Calculated properties

DFT-PBE run on K2OsCl5Br in No. 107, -3% biaxial strain in the (001) plane finished: volume = 28 Å³ per atom
DFT-PBE run on MoSi2-type TaNi2, at 15 GPa finished: volume = 12 Å³ per atom [expt.: TaNi2 (I4/mmm) at ambient pressure: volume = 13.11 Å³/atom (diffraction)]